Simulation summary

Crystal  Symmetry  Case  Method  Result  experimental value
CuNbO3  #12  -  Boltzmann equation in the hybrid HSE06  share of the lattice thermal conductivity that is tunnelling between modes in HSE06 at 300 K 17.62 %; ratio of the best direction's lattice thermal conductivity to the worst's at 300 K by the Boltzmann equation in HSE06 2.52; lattice thermal conductivity in its worst direction at 300 K by the Boltzmann equation in HSE06 1.70 W/(m K); mean width of the phonons, as a share of their frequency, in HSE06 at 300 K 4.0 %; mean lattice thermal conductivity at 300 K by the Boltzmann equation in HSE06 2.68 W/(m K)  -
Ca2Pt3Si5  Ibam  -  r2SCAN  density 7.79 g/cm³; energy above competing phases -30 meV/atom; cohesive energy 5.33 eV/atom; states at Fermi level 0.27 per eV per atom  -
PdGeSe  P213  -  LDA  energy of formation -0.5 eV per atom  -
LuAsO4  #141  -  HSE06  energy of formation -2.5 eV per atom  -
MgGaO(BO3)  #62  -  HSE06, on the structure from r2SCAN, of the electrons alone, at long wavelengths  birefringence in HSE06 0.039; refractive index in HSE06 1.754  -
BaMg6Zn2  #123  -  r2SCAN, for the best-conducting or the mean polarisation  energy of the lowest plasmon for the best-conducting or the mean polarisation 10.46 eV  -
Rb2Cr2O7  #15  (100)-oriented surface, no spin  r2SCAN  surface energy 0.1 J/m²  -
perovskite LaZrO2N  -  -  HSE06  calculated least direct gap 2.84 eV  band gap 2.8 eV